Simulation summary

* hexagonal BaF2 (space group P-62m): GGA-PBE volume 18.3 Å³/atom; vs experimental value: BaF2 (Fm-3m): volume 19.86 Å³/atom (diffraction)
* rhombohedral RbNa(BF4)2 (space group R32): HSE volume 14.9 Å³/atom